DFT results

## TaNbAsP (Pc), Se substituting for P, 25% Se
GGA-PBEsol results
calculated energy separation between the highest filled and lowest empty states: 0.000 eV

## rhombohedral GeTe
GGA-PBEsol results
formation energy per atom: -0.10 eV per atom
lab value: formation enthalpy -49.5 kJ/mol (powder, 298 K)